Calculated properties

When the (100) surface of VCr8 (I4/mmm) (4.2 Å film) is calculated with r²SCAN+rVV10 (remark: doubtful), the net spin moment is 1.72 μB per atom.
When Rb2CuAuCl2Br4 (100) (I4/mmm) (slab thickness = 3.7 Å) is calculated with HSE06, the calculated band gap is 1.48 eV.
We ran r2SCAN on the (110) surface of VN (I41md) (6.6 Å film) and found that its ionisation energy is 3.19 eV.
When AlMo6 (C2/m) is calculated with EAM (force field), the V/N is 16.0 Å³ per atom.
When Mg12B23C (C2/m) (two solute atoms near each other) is calculated with HSE06 (remark: doubtful: it includes the strain energy of another functional's geometry), the pairwise interaction energy ΔE_int (positive = repulsive) is 0.563 eV.
We ran r2SCAN on Ti2RuRh (110) (Fm-3m) (slab thickness = 4.3 Å) and found that its surface energy is 2.11 J/m².
When the (11-20) surface of Mg3N2 (R-3c) (8.1 Å film) is calculated with LDA, the ionisation energy is 2.75 eV.
When neutral Ca_Mg in CaMgIn (Pnma) (24-atom host supercell, chemical potentials taken from the elemental phases) is calculated with HSE06 (remark: doubtful: it includes the strain energy of another functional's geometry), the formation energy E_f is 0.45 eV.
We ran HISS on Mn_Fe in Fe2Pd5 (P-1) (1/8 substitution) and found that its electronic DOS in a window of about ±0.4 eV centered on the Fermi energy is 0.247 states/eV per atom, its spin polarization ratio near the Fermi energy is -24.76 %, its total magnetization of the cell is 32.88 μ_B and its maximum spin magnetic moment on a single atom is 4.487 μ_B.
When NbNi (P4/nmm) is calculated with HSE06, the electronic DOS in a window of about ±0.4 eV centered on the Fermi energy is 0.511 states/eV per atom, the VRH shear modulus G is 78.14 GPa, the E_VRH is 208.6 GPa, the C11 is 277.2 GPa, the C12 is 189.4 GPa and the C13 is 160.1 GPa. When NbNi (amorphous) is measured, the Young's modulus is 132 GPa (298 K).
When YCuPb (10-10) (P6_3mc) (slab thickness = 11.8 Å) is calculated with HSE06, the work function is 4.36 eV.
We ran HSE06 on the (110) surface of Sr2Cu (I4/mmm) (8.0 Å film) and found that its work function is 2.52 eV.
We ran r2SCAN on Ca2Mg4Zn (R-3m) and found that its electronic DOS in a window of about ±0.2 eV centered on the Fermi energy is 0.491 states/eV per atom.
When Ir2AlInO8 (P-1) is calculated with r2SCAN, the density is 8.353 g cm⁻³, the mean nearest-neighbour (NN) spacing is 1.922 angstrom, the cell length a is 4.598 angstrom, the length of lattice vector b is 5.478 angstrom, the unit-cell edge length c is 5.525 angstrom and the mean interatomic distance between indium and its 6 nearest neighbouring atoms is 2.129 angstrom.
When neutral Vac_S (site 2 of 4) in TaNb2MoS8 (Pmm2) (24-atom supercell) is calculated with OFR2, the electronic DOS in a window of about ±0.4 eV centered on the Fermi energy is 0.441 states/eV per atom.
When Zn2InAl2 (100) (I4/mmm) (slab thickness = 7.9 Å) is calculated with PBEsol, the work function is 4.44 eV.
When a neutral Sn vacancy (site 1 of 5) in Au6AgSn5 (Pm) (24-atom cell, from the pure elements) is calculated with HSE06 (remark: doubtful: it includes the strain energy of another functional's geometry), the formation energy E_f is 0.88 eV.
We ran MACE-MPA-0 (machine-learned potential) on CoNiAgSb4 (C2/m) and found that its Debye temperature from elastic constants is 215.6 K.
When Ge_Pt in Pt2Sn3 (P6_3/mmc) (dopant: Ge, 6.25%) is calculated with LDA, the electronic DOS in a window of about ±0.4 eV centered on the Fermi energy is 0.344 states/eV per atom.
We ran HSE06 on AuSn2Sb (10-10) (R-3m) (slab thickness = 4.8 Å) and found that its electronic DOS in a window of about ±0.2 eV centered on the Fermi energy is 0.239 states/eV per atom.
We ran HISS on Ir substituting for Si in beta-cristobalite SiO2 (I-42d) (1 in 16) (remark: doubtful) and found that its calculated largest gap near E_F is 3.779 eV. When undoped SiO2 (phase not stated) is measured, the band gap is 9.0 eV (300 K).
When Ag2ClBr (I-42d) is calculated with optPBE-vdW, the V/N is 29.7 Å³ per atom.
When CsKTeCl4I2 (I-4m2) is calculated with RS-DDH, the absorption edge at α = 10 μm⁻¹ is 3.739 eV, the reflectance R at λ = 589 nm is 12.55 %, the 589 nm refractive index is 2.097, the k at 589 nm is 0.000, the 193 nm refractive index is 1.615 and the k at 193 nm is 1.052.
We ran SOGGA on Nb_V in CaV2O5 (Pmmn) (dopant: Nb, 25%) (remark: not the ground state; doubtful: the moment doesn't fit the electron count, so bands are partly filled on this k-mesh) and found that its total magnetization of the cell is 3.25 μ_B and its maximum spin magnetic moment on a single atom is 1.152 μ_B.
We ran r²SCANh on Cd substituting for Si in hexagonal diamond Si (P63/mmc) (1 in 48) (remark: doubtful) and found that its calculated largest gap near E_F is 0.338 eV and its total magnetization of the cell is 2 μ_B. In experiments on undoped Si (4-layer polytype, P63/mmc), the band gap is 1.2 eV (optical transmission).
When Hf6VAs2 (P-62m) is calculated with PET-MAD-S 1.6 (machine-learned potential) (remark: without LO-TO splitting), the highest-frequency Γ mode without LO–TO splitting is 303 cm^-1.
When neutral Zr_Si (site 2 of 3) in Zr2PtNi3Si4 (P-4m2) (40-atom supercell) is calculated with HSE06, the electronic DOS in a window of about ±0.4 eV centered on the Fermi energy is 0.361 states/eV per atom.
We ran r2SCAN on Cr3Au5 (Cmmm) (remark: not the ground state) and found that its formation energy is 0.00 eV per atom.
When scheelite-type LiBiF4 is calculated with SCAN+rVV10 (remark: doubtful: it includes the strain energy of another functional's geometry), the formation energy is -2.78 eV per atom.
When the (100) surface of Co2NiAgAl4 (Cmmm) (6.0 Å film) is calculated with HSE06, the calculated band gap is 0.00 eV.
When Hf2GaC (R-3m) is calculated with rev-vdW-DF2, the electronic DOS in a window of about ±0.2 eV centered on the Fermi energy is 0.276 states/eV per atom and the average Fermi velocity is 6.466 10⁵ m/s.
We ran AM05 on neutral Cu_Rh (site 1 of 3) in Rh3Ni3Cu2Al8 (P4/mmm) (32-atom host supercell, chemical potentials taken from the elemental phases) (remark: doubtful: it includes the strain energy of another functional's geometry) and found that its formation energy E_f is 1.40 eV.